LDA predicts that orthorhombic AgAlTe2 (space group Amm2, no. 38) has a cell volume per atom of 26 Å³/atom. In the lab, AgAlTe2 (I-42d) shows a volume of 29.31 Å³/atom (diffraction).
PBE predicts that rhombohedral Fe3Al3Se4O4 (space group R3m, no. 160) has an average DOS within approximately ±0.4 eV of the Fermi level of 0.390 states/eV per atom, a spin polarization around the Fermi energy of -17.65 % and a maximum atom-resolved spin moment of 2.865 μB.
MACE-MPA-0 (machine-learned potential) gives trigonal ScLuO3 (space group P3m1, no. 156) a cell volume per atom of 12 Å³/atom.
PET-OMat-S (machine-learned potential) predicts that monoclinic SnSi7Ge8 (space group Pm, no. 6) (biaxial ε_∥ = -1%, (100) plane) has a cell volume per atom of 22 Å³/atom.
LDA predicts that monoclinic W2Re2SSe7 (space group Pm, no. 6) (remark: doubtful: it includes the strain energy of another functional's geometry) has an enthalpy of formation of -0.4 eV atom⁻¹.
PET-OMat-S (machine-learned potential) predicts that rhombohedral Hg2SSe (space group R3m, no. 160) (remark: without LO-TO splitting) has an ω_max(Γ) of 225 1/cm.
HSE06@PBE gives RbMgF3 (space group Pm-3m) (on the lattice of CsMgF3) a computed E_g (direct) of 9.059 eV.
PW91 gives hexagonal Au2In (space group P63/mmc, no. 194) an average DOS within approximately ±0.2 eV of the Fermi level of 0.286 states/eV per atom.
PBE+U gives MgCoVO4 (space group Pnma) a maximum atom-resolved spin moment of 2.670 μB.
RPBE predicts that rock-salt LiBr has a cell volume per atom of 22 Å³/atom. Experiment gives it a volume of 20.81 Å³/atom (diffraction).
MS2 gives a free-standing 2D crystal of CdPbO2 a direction-averaged hole mass m_h (harmonic mean) of 0.567 m₀.
SevenNet-l3i5 (machine-learned potential) gives tetragonal NaScO2 (space group I41/amd, no. 141) (at 1.5 GPa) a cell volume per atom of 12 Å³/atom. In experiments on NaScO2 (R-3m) at ambient pressure, the volume is 11.77 Å³/atom (diffraction).
GFN1-xTB (tight binding) predicts that Ru has a cell volume per atom of 14 Å³/atom. Experiment gives it a volume of 13.55 Å³/atom (diffraction).
MACE-MPA-0+D3(BJ) (machine-learned potential) gives 1T-SnSe2 (space group P-3m1, no. 164) a cell volume per atom of 26 Å³/atom. When it is measured, the volume is 25.74 Å³/atom (diffraction).
PBE0 gives tetragonal CdHgS2 (space group P-4m2, no. 115) (fixed CdHgSe2 cell) a computed E_g (direct) of 1.420 eV.
PBEsol predicts that orthorhombic ZrTiSiGe (space group Pmm2, no. 25) has a cell volume per atom of 16 Å³/atom.